DFT results

| Crystal | Symmetry | System | expt. | Theory | Remark | Result |
|---|---|---|---|---|---|---|
| monoclinic GaPS2Se2 | C2, monoclinic | in the unit cell of InPS2Se2 | - | DFT-HSE06 | - | computed band gap 3.1 eV |
| tetragonal ordered ZrAl0.5In0.5 | I4/mmm, tetragonal | in the unit cell of Zr2ZnIn | - | DFT-r2SCAN | - | intrinsic resistivity at 300 K 19 micro-ohm cm |
| orthorhombic Al3PtRu2 | Cmmm, orthorhombic | - | - | DFT-HSE06 | - | computed band gap 0.0 eV |
| Hf2TiSe5S | Cm | - | - | rev-vdW-DF2 | doubtful: it includes the strain energy of another functional's geometry | formation enthalpy -1.4 eV atom⁻¹ |
| orthorhombic MoW2NbB4 | Amm2, orthorhombic | - | - | PET-MAD-S 1.6 (machine-learned potential) | without LO-TO splitting | top zone-centre optical mode 651 cm-1 |
| monoclinic AgKRbAs | P21/m, monoclinic | - | - | MACE-MPA-0 (machine-learned potential) | - | formation enthalpy -0.4 eV atom⁻¹ |
| YZr2Rh | P4mm | - | - | DFT-PBEsol | - | atomic volume 21 Å³ per atom |
| tetragonal ordered KMgP0.5As0.5 | P4mm, tetragonal | - | - | DFT-PBEsol | - | atomic volume 25 Å³ per atom |
| Ga3PAs2 | Imm2 | - | - | DFT-r2SCAN | - | theoretical density 4.935 g/cm³; average nearest-neighbour interatomic distance 2.393 Å; a 3.957 Å; lattice parameter b 11.87 Å; cell parameter along the c axis 5.590 Å; average of the 4 shortest interatomic distances from the Ga site 2.422 Å |
| monoclinic CuAlTe2 (copper aluminum ditelluride) | Pm, monoclinic | under an applied pressure of 1.5 GPa | CuAlTe2 (I-42d) at ambient pressure: band gap = 2.06 eV (approximate) | HSE06+D3 | doubtful | computed band gap 1.3 eV |
| monoclinic VHfS2Se2 | P2/m, monoclinic | - | - | rVV10 | - | atomic volume 22 Å³ per atom |
| orthorhombic GeCu2O4 | Fddd, orthorhombic | -1% equibiaxial strain in (110) | - | DFT (LDA) | - | magnetic moment 0.0 Bohr magnetons per atom |
| cubic K2PtF6 (potassium hexafluoroplatinate(IV)) | Fm-3m, cubic | - | K2PtF6 (P-3m1): formation enthalpy = -2055 kJ/mol (at 298 K, by solution calorimetry) | PET-MAD-S 1.6 (machine-learned potential) | - | formation enthalpy -2.4 eV atom⁻¹ |
| triclinic LaTeO3F | P-1, triclinic | uniaxially strained by -0.5% along [100] | - | DFT-r2SCAN | - | maximum distance from Te to its first-shell neighbors 1.884 Å |
| tetragonal CdAs2 (cadmium diarsenide) | I4122, tetragonal | - | - | PET-OMat-S (machine-learned potential) | - | atomic volume 27 Å³ per atom |
| trigonal ordered Cd0.125Zn0.875Te | P3m1, trigonal | - | - | DFT-r2SCAN | - | formation enthalpy -0.6 eV atom⁻¹ |